Calculated properties

## manganese rhodium arsenide MnRhAs (P6̄2m), parallel spin alignment
rMS-RPBEl results
DOS within ~0.2 eV of EF: 0.623 states/eV per atom
spin polarization near EF: -21.45 %
maximum site-projected spin moment: 3.681 μB
measured: MnRhAs (hexagonal Fe2P-type, P-62m): ordered moment = 3.55 μB (for Mn, 6 K, neutron diffraction)

## MoNi₂ intermetallic (P6/mmm)
WC results
remark: doubtful: it includes the strain energy of another functional's geometry
formation energy per atom: -0.1 eV per atom